formula; symmetry; system; functional; volume [Å3/atom]; measured
θ-Ni2Si; -; -; LDA; 10.4; volume 10.51 Å³/atom (diffraction)
ordered Cd0.25Mg0.75Te; #8; -; PBEsol; 33.6; -
ordered Zr0.5Ti0.5O2; #119; under biaxial strain of +2% in the (001) plane; r²SCAN; 13.1; -
YScAlN3; #107; -; PBE; 12.0; -